Calculated properties

Task: estimate the DFT-PBE result for Cs6MnSb3 [P21/m, No. 11].
Answer: largest on-site spin moment 3.810 μB

Task: estimate the DFT-PBEsol result for Co8CuNbTi2 [Pmm2, No. 25] ((001) biaxial strain, ε = +2%).
Answer: cell volume per atom 11.8 Å^3/atom

Q: What does DFT (LDA) give for MnRh3B2C2 [P-6m2] (+2.4% uniaxial strain along [0001])?
A: The lattice constant a is 3.135 Å, the lattice parameter c is 8.784 Å, the crystallographic density D_x is 9.094 g/cm3, the average nearest-neighbor distance is 1.967 Å, the d_min(C–first shell) is 1.554 Å and the maximum distance from C to its first-shell neighbors is 1.554 Å.

Task: estimate the WC result for BrCl3K4 [R-3m, No. 166] ((0001) biaxial strain, ε = +3%).
Answer: m_h* (harmonic average over directions) 2.400 mₑ

Q: What does DFT-PBEsol give for a sheet of TiReS4?
A: The density of states within about 0.2 eV of the Fermi energy is 0.305 states/eV per atom.

Q: What does MACE-MPA-0 (machine-learned potential) give for BaCaO6TiZr [F-43m, No. 216]?
A: The E_f is -3.25 eV atom⁻¹.

Task: estimate the Tersoff (force field) result for C2Si [P3m1, No. 156] ((0001) biaxial strain, ε_∥ = -3.6%, ε_⊥ = 0) (remark: without LO-TO splitting).
Answer: highest Γ-point phonon frequency 1505 cm-1

Q: What does PBE+D3(BJ) give for AlAs6B5 [P-6m2, No. 187]?
A: The E_f is 0.68 eV atom⁻¹.

Task: estimate the DFT-PBEsol result for antiperovskite Sr3PbO [Pm-3m].
Answer: polycrystalline shear modulus in the Voigt-Reuss-Hill approximation 37.78 GPa, Hill Young's modulus E_H 89.16 GPa, elastic modulus C11 92.43 GPa, elastic modulus C12 23.45 GPa, elastic modulus C44 40.15 GPa and Poisson's ratio ν_H in the Hill approximation 0.180

Task: estimate the PW91 result for Pt6GaAs [P4/mmm].
Answer: density of states within about 0.2 eV of the Fermi energy 0.702 states/eV per atom

Task: estimate the PET-OMat-S (machine-learned potential) result for GaHgInS4 [Aem2, No. 39].
Answer: cell volume per atom 25.1 Å^3/atom

Task: estimate the DFT-r2SCAN result for Al2In3P5 [Imm2, No. 44].
Answer: E_f -0.52 eV atom⁻¹

Task: estimate the DFT-PBE result for Cr2Fe6P3 [Pmmn, No. 59].
Answer: E_f -0.36 eV atom⁻¹

Task: estimate the vdW-DF result for Ge2Mn2O5 [P-3m1, No. 164].
Answer: density of states within about 0.2 eV of the Fermi energy 0.469 states/eV per atom, spin polarization near the Fermi level -60.07 % and largest on-site spin moment 2.749 μB

Task: estimate the PBE+U result for cobalt(II) fluoride [P42/mnm, No. 136] ((001) biaxial strain, ε = -1.5%).
Answer: largest on-site spin moment 2.683 μB
Experiment gives unstrained CoF2 (P42/mnm) an ordered moment of 2.57 μB (for Co, at a low temperature).

Task: estimate the DFT-PBEsol result for AlGaIn3P5 [Cm, No. 8].
Answer: crystallographic density D_x 4.267 g/cm3, average nearest-neighbor distance 2.417 Å, lattice constant a 20.94 Å, cell length b 4.030 Å, lattice parameter c 5.713 Å and conventional unit-cell parameter β 105.8 degrees

Q: What does DFT (LDA) give for CdMgO4Pb2 [P4mm, No. 99] (at a pressure of 2 GPa)?
A: The computed smallest valence-to-conduction band gap at the same k-point is 1.307 eV.

Q: What does DFT-r2SCAN give for Ge4NiRu [R-3m, No. 166]?
A: The cell volume per atom is 16.0 Å^3/atom.

Q: What does r²SCAN+D3(BJ) give for Mo3NbS8 [Pmm2, No. 25] (+4.5% axial strain in the [001] direction)?
A: The maximum distance from Nb to its first-shell neighbors is 2.491 Å and the mean lateral strain ε_lat is -0.786 %.

Task: estimate the DFT-PBE result for AlGa2InO6 [Cm, No. 8].
Answer: cell volume per atom 11.6 Å^3/atom

Q: What does DFT-PBEsol give for Ba2NiB6O12 [R-3]?
A: The E_f is -2.48 eV atom⁻¹.

Q: What does DFT-r2SCAN give for GeNi4Si3 [Pm, No. 6]?
A: The cell volume per atom is 12.3 Å^3/atom.

Task: estimate the PET-OMat-S (machine-learned potential) result for PbSc2Si [Pmn21, No. 31] (remark: without LO-TO splitting).
Answer: highest Γ-point phonon frequency 303 cm-1

Q: What does MACE-MPA-0 (machine-learned potential) give for Cu3Ni3Sn2 [Amm2, No. 38] ((001) biaxial strain, ε = +1.5%)?
A: The strain-induced change in total energy is 3.518 meV per atom and the average of the two in-plane principal stresses (tension taken as positive) is 2.687 GPa.